Hf2Si in R-3m by PBE (remark: without LO-TO splitting) -> maximum zone-center phonon frequency (no LO-TO splitting) 378 1/cm
CsCl-type AuCd, (110) plane strained biaxially by +1% by revPBE -> density of states within about 0.2 eV of the Fermi energy 0.249 states/eV per atom, mean Fermi speed 15.10 10⁵ m/s
GaAlN2 in P3m1 by GW (G0W0@PBE) -> theoretical VBM–CBM gap 4.14 eV
WMoCo2Al4 in Pmm2, (001) plane strained biaxially by +0.5% by PET-OMat-S (machine-learned potential) (remark: not the ground state) -> average volume per atom 13.9 Å3/atom
Nb4VN5 in P-6m2, +2% biaxial strain in the (0001) plane by PBE -> density of states within about 0.2 eV of the Fermi energy 0.158 states/eV per atom
NiGeC in F-43m by PBEsol -> density of states within about 0.2 eV of the Fermi energy 0.380 states/eV per atom, mean Fermi speed 5.539 10⁵ m/s
HfZr2V2N5 in R-3m, (11-20) plane strained biaxially by +4.5% by PET-MAD-S 1.6 (machine-learned potential) -> average volume per atom 11.2 Å3/atom
TiO2 in Fd-3m, fixed GeO2 cell by GLLB-SC -> theoretical smallest direct gap 6.607 eV; vs measured: unstrained TiO2 (anatase, I41/amd): smallest direct gap = 3.5 eV
Sr2RuNbO6 in P4/mmm by r2SCAN -> ρ 6.064 g/cm^3, mean nearest-neighbour distance 2.124 Å, a-axis lattice constant 4.006 Å, c-axis lattice parameter 7.937 Å, average of the 6 shortest interatomic distances from the Ru site 2.010 Å
wurtzite ZnO in P63mc by PBE+D3(BJ) (remark: doubtful) -> static ε_r 10.4; vs measured: static permittivity = 9 (300 K, bulk)
PtBiSb in R3 by LAK -> density of states within about 0.4 eV of the Fermi energy 0.214 states/eV per atom
Hf2Zr2C3N in R-3m, +1% (0001) biaxial strain, out-of-plane dimension fixed by PET-OMat-S (machine-learned potential) -> energy difference ΔE with respect to the unstrained lattice 4.376 meV per atom, average in-plane stress (tensile positive) 5.421 GPa
Cd4Hg4S7Se in Pm, +1% (001) biaxial strain, out-of-plane dimension fixed by SevenNet-0 (machine-learned potential) -> energy difference ΔE with respect to the unstrained lattice 1.776 meV per atom, average in-plane stress (tensile positive) 1.032 GPa
L12 Cu3Ag in Pm-3m, (001) plane strained biaxially by +1% by PET-OMat-S (machine-learned potential) -> lowest zone-center optical phonon frequency (negative if imaginary) 114.3 1/cm
trigonal GeSb4Te7, (0001) plane strained biaxially by -2.4% by r²SCAN+rVV10 -> strain perpendicular to the (0001) plane 2.616 %
SnCd2ZnO4 in P3m1 by MACE-MPA-0 (machine-learned potential) -> average volume per atom 16.2 Å3/atom
NaS in Pm-3m by WC -> theoretical VBM–CBM gap 0.00 eV
Sc2BiSbSe4Te2, ultrathin sheet, isotropic in-plane strain of +1% by PBEsol -> hole effective mass (harmonic mean over directions) 0.396 m₀, energy difference ΔE with respect to the unstrained lattice 1.441 meV per atom, mean normal membrane stress (tension positive) 0.864 N/m
Rb3Cl2I in P-6m2 by MACE-MPA-0+D3(BJ) (machine-learned potential) (remark: without LO-TO splitting) -> maximum zone-center phonon frequency (no LO-TO splitting) 172 1/cm
CuAu-ordered GaP0.5As0.5 in P-4m2 by LDA -> theoretical VBM–CBM gap 0.87 eV; vs measured: GaP0.5As0.5 (alloy, F-43m): band gap = 2.0 eV (300 K)
TlGaPAs in R3m by PET-MAD-S 1.6 (machine-learned potential) (remark: without LO-TO splitting) -> maximum zone-center phonon frequency (no LO-TO splitting) 293 1/cm
CdSnSTe in Amm2 by MS2 (remark: doubtful: it includes the strain energy of another functional's geometry) -> E_form -0.28 eV atom⁻¹
LiNbO3-type MgSiO3, ε_[0001] = -1.5%, uniaxial by PBE -> static ε_r 13.9; vs measured: unstrained MgSiO3 (phase not stated): static permittivity = 6 (ceramic, at 1 MHz)
BaMgOSe in Pm by PBE -> average volume per atom 24.1 Å3/atom
Cr2PAs in Pmn21, +1% uniaxial strain along [010] by PBE -> longest P–X distance (X = first-shell neighbor) 2.788 Å, average Poisson strain -0.232 %
Na4Au2SbAs in Amm2, (100) plane strained biaxially by -1.5% by PBEsol (remark: doubtful: the gap is so narrow that the bands may be inverted) -> CBM effective mass 0.12 m₀
ordered MoS0.25Se1.75 in Cm, +1.6% [010] uniaxial strain, lateral dimensions fixed by GFN1-xTB (tight binding) (remark: doubtful: it relaxed to a cell whose proportions differ from the given one's by over 8%) -> hole effective mass (harmonic mean over directions) 1.248 m₀, energy difference ΔE with respect to the unstrained lattice 1.980 meV per atom, uniaxial tensile stress (negative in compression) 1.940 GPa
IrCu in P4/mmm, fixed NiCu cell by PBEsol -> density of states within about 0.2 eV of the Fermi energy 1.115 states/eV per atom, mean Fermi speed 4.476 10⁵ m/s
ordered CdS0.5Se0.5 in P3m1, (0001) plane strained biaxially by -1.5% by MACE-MPA-0 (machine-learned potential) -> average volume per atom 27.7 Å3/atom
AlSb in F-43m by r2SCAN -> G_H 32.65 GPa, Hill Young's modulus E_H 82.06 GPa, c11 86.64 GPa, c12 40.99 GPa, c44 41.50 GPa; vs measured: shear modulus = 31.9 GPa, Young's modulus = 79.4 GPa (zincblende, isotropic polycrystal average), C11 = 89.39 GPa (sphalerite, 300 K, ultrasonic wave propagation), C12 = 44.3 GPa (cubic ZnS structure), C44 = 41.55 GPa (sphalerite, 300 K, ultrasonic wave propagation)
LaTiNO2 in I212121 by SCAN -> CBM effective mass 1.13 m₀
Hf2ZrNbS8 in P-3m1, -1% biaxial strain in the (0001) plane by PBE -> theoretical VBM–CBM gap 0.00 eV